CrTa3S6 (P6322): calculated and measured properties

Net moment. In the lab it is 0.282 μB (saturation moment per atom, single crystal, 2 K, M(H) magnetometry). Calculations give 0.303 μB/atom with r²SCAN+rVV10 and 0.304 μB/atom with DFT-r2SCAN.

Band gap. In the lab it is 0 eV (metallic, no gap). Calculations give 0.00 eV with DFT-r2SCAN, 0.00 eV with r²SCAN+rVV10 and 0.00 eV with DFT-HSE06.